First-principles data

PBE0@PBE predicts that Ge1 Hf1 O8 Sn2 (space group No. 47) (-1.6% biaxial strain parallel to (100)) has a calculated lowest direct band-gap energy E_dir of 3.919 eV.
PBE0@PBE gives Al4 As2 Ga1 P3 (space group No. 44) (+2% biaxial strain parallel to (001)) a calculated lowest direct band-gap energy E_dir of 2.788 eV.
HSE06@PBE gives Ba2 La1 O6 Ta1 (space group No. 12) a calculated lowest direct band-gap energy E_dir of 5.584 eV.
DFT-HSE06 predicts that Au1 Cu3 O1 S1 (space group No. 160) has a calculated lowest direct band-gap energy E_dir of 2.471 eV.
DFT-HSE06 predicts that orthorhombic perovskite LaCrO3 (AFM, alternating (110) planes) has a calculated lowest direct band-gap energy E_dir of 4.440 eV and a maximum local spin moment of 2.418 Bohr magnetons. As measured, LaCrO3 (orthorhombic perovskite, Pnma) has an ordered moment of 2.5 μB (for Cr, neutron diffraction). As measured, LaCrO3 (orthorhombic, Pnma) has an optical gap of 3.4 eV (optical measurement).
DFT (LDA) predicts that Se7 Te1 W4 (space group No. 156) has a calculated lowest direct band-gap energy E_dir of 1.165 eV.
HSE06@PBE gives 2H β-GaSe ([1-100], [0001] shear strain component = +1.12%) a calculated lowest direct band-gap energy E_dir of 1.598 eV. Measurements on unstrained GaSe (P63/mmc) find a smallest direct gap of 1.97 eV (powder, diffuse reflectance).
GW (G₀W₀@PBEsol) gives Al2 C1 S1 (space group No. 160) a calculated lowest direct band-gap energy E_dir of 2.612 eV.
DFT-PBE predicts that Cd1 Hg1 S1 Se1 (space group No. 25) (remark: doubtful: the gap is so narrow that the bands may be crossed or inverted) has a calculated lowest direct band-gap energy E_dir of 0.030 eV.
HSE06@PBE predicts that Mo1 S1 Se1 (space group No. 186) has a calculated lowest direct band-gap energy E_dir of 2.120 eV.
PBE+D3 gives Al1 Ga1 In2 O6 (space group No. 146) a calculated lowest direct band-gap energy E_dir of 2.191 eV.
HSE06+D3(BJ)-ATM gives Cd1 S2 Se2 Zn3 (space group No. 156) (at a pressure of 4 GPa) a calculated lowest direct band-gap energy E_dir of 1.884 eV.
DFT-PBE gives vacancy-ordered double perovskite Rb2SeBr6 (space group Fm-3m) a calculated lowest direct band-gap energy E_dir of 2.034 eV.
HSE06@PBE predicts that Hg1 S2 Zn1 (space group No. 156) (uniaxial [0001] strain of +1.6%, laterally clamped) has a calculated lowest direct band-gap energy E_dir of 1.210 eV.
DFT-HSE06 predicts that As3 Ga2 In2 P1 (space group No. 156) (+2% biaxial strain parallel to (10-10)) (remark: doubtful: the step to a band edge, which was taken from another method's bands, may not hold here) has a calculated lowest direct band-gap energy E_dir of 0.486 eV.
PBE0@PBE predicts that LiBiO3 (space group R-3c) has a calculated lowest direct band-gap energy E_dir of 2.420 eV. Experiment gives LiBiO3 (Pccn) an optical gap of 1.7 eV (diffuse reflectance).